First-principles data

Calculations on trigonal ordered SbSeBr0.25Cl0.75 [P3m1] with evGW@r2SCAN yield a calculated band gap E_g of 1.61 eV.
Calculations on monoclinic Sn3S5Te [Cm] (keeping the W3S5Te lattice) with rev-vdW-DF2 yield a calculated band gap E_g of 0.00 eV.
Measurements on Bi2Se3 (phase not stated) find a band gap of 0.3 eV (direct). Calculations on tetragonal Bi2Se3 [P-42_1c] with HSE06 hybrid DFT yield a calculated band gap E_g of 1.44 eV.
Calculations on tetragonal ordered PdNi2Zn0.5Cd2.5 [I4/mmm] (external pressure of 3 GPa) with r2SCAN meta-GGA yield a calculated band gap E_g of 0.00 eV.
Measurements on LiI (P63mc) find an optical gap of 6.12 eV (film, exciton spectrum). With r2SCAN meta-GGA, we obtain for hexagonal LiI [P6_3mc] a calculated band gap E_g of 5.12 eV.
Calculations on tetragonal MoAuZn [P4mm] with AM05 yield a calculated band gap E_g of 0.00 eV.
Experiment gives Mn3Ir (Pm-3m) a band gap of 0 eV (L12 (AuCu3 type), metallic, no gap). Calculations on cubic Mn3Ir [Pm-3m] with r2SCAN+SOC yield a calculated band gap E_g of 0.00 eV.
With DFT (PBEsol), we obtain for trigonal CaScLi2Ga2 [P-3m1] (+4.5% biaxial strain parallel to (0001)) a calculated band gap E_g of 0.00 eV.